Simulation summary

* AgAu2Sc6Ga3O15 in No. 8: an optimally tuned hybrid with spin-orbit coupling theoretical band gap 3.7 eV
* AlSi4C4N in No. 160: HSE06 theoretical band gap 2.7 eV
* Cd6Zn(SH)S6Cl in Pmn21: r²SCAN+rVV10 theoretical band gap 1.8 eV
* CuAu4 in No. 166: r2SCAN theoretical band gap 0.0 eV
* SrAgAs in No. 194: HSE06 theoretical band gap 0.4 eV
* Sr3As2S6 in No. 161: HSE06 theoretical band gap 2.9 eV
* Na2Ba2(O2)3 in No. 12: r2SCAN theoretical band gap 3.2 eV
* NaLa2Lu3 in No. 164: PBEsol theoretical band gap 0.0 eV
* SrSn3Nb8O24 in No. 5: HSE06 theoretical band gap 2.8 eV
* Sr3V2O8 in No. 166: HSEsol theoretical band gap 5.4 eV; vs expt.: band gap = 3.45 eV (powder, 295 K, UV-visible diffuse reflectance)
* CuMg4Zn12Be2AlTe20 in No. 82: r2SCAN theoretical band gap 1.8 eV
* Mg2AsBr in No. 122: HSE06 theoretical band gap 2.3 eV